crystal; space group; case; method; remark; result; experiment
double perovskite Sr2AlTaO6; Fm-3m; +1.2% uniaxial strain along [001]; ωB97X; -; volume 12.0 A^3/atom; -
tetragonal GaHfSc2; P4/mmm, #123; -; optB86b-vdW; -; "electronic DOS in a window of about ±0.2 eV centered on the Fermi energy 0.938 states/eV per atom; mean carrier speed at the Fermi energy 2.788 10⁵ m/s"; -
Y2PtAg; Fm-3m; -; PET-OMAD-S (machine-learned potential); -; "vL (polycrystal) 3.961 km/s; speed of sound (shear waves, polycrystal) 1.972 km/s; θD from elastic constants 237.3 K"; -
rhombohedral ordered ZnS0.75Te0.25; R3m, #160; -3% uniaxial strain parallel to [0001]; vdW-DF3-opt2; -; volume 21.3 A^3/atom; -
orthorhombic Cr3VB2; Fmm2, #42; -; DFT-r2SCAN; -; heat of formation -0.32 eV atom⁻¹; -
tetragonal indium antimonide; P4/nmm, #129; -; r²SCAN+D3(BJ); -; volume 28.9 A^3/atom; InSb (F-43m): volume 34.12 Å³/atom (diffraction)
delta-Ni2Al3; P-3m1, #164; -; DFT-PBEsol; -; volume 13.5 A^3/atom; -
Rh2O3(II)-type gallium oxide; -; -1% (100) biaxial strain; DFT-r2SCAN; -; "frequency of the lowest Γ-point optical mode (negative values denote imaginary frequencies) 142.4 cm⁻¹; mean clamped-ion dielectric constant 4.178; mean long-wavelength refractive index 2.044"; "unstrained Ga2O3 (C2/m): refractive index 1.93; unstrained Ga2O3 (β, C2/m): electronic permittivity 3.57"
WSSe; P-3m1; -2.4% biaxial strain in the (0001) plane; GW (G0W0 from HSE06); -; calculated E_gap 1.49 eV; WSSe (P3m1): optical gap 1.89 eV (film, 1 layer, 4 K, reflectance contrast and photoluminescence)
hexagonal MoZnN2; P63/mmc, #194; -0.75% (10-10) biaxial strain; DFT-r2SCAN; -; "strain energy per atom 1.911 meV per atom; direction-averaged in-plane stress σip (positive for tension) -4.228 GPa"; -
rhombohedral La2SbSe; R-3m, #166; -; DFT-PBEsol; -; bulk modulus B0 66 GPa; -
orthorhombic Nb2HfSi6; C222, #21; -; DFT-PBEsol; -; volume 14.8 A^3/atom; -
orthorhombic Mg2BaO3; Immm, #71; -; DFT (LDA); -; volume 12.7 A^3/atom; -
TaCuGeSi; P4/nmm; -; SevenNet-l3i5 (machine-learned potential); without LO-TO splitting; maximum zone-center phonon frequency (no LO-TO splitting) 317 cm⁻¹; -
cubic nickel germanate; Fd-3m, #227; at 8 GPa; DFT-r2SCAN; -; magnetic moment 0.57 μB per atom; -
hexagonal ordered W0.25Mo0.75Se2; P-6m2, #187; -1.5% uniaxial strain parallel to [11-20]; r²SCAN+D3(BJ); without LO-TO splitting; maximum zone-center phonon frequency (no LO-TO splitting) 358 cm⁻¹; -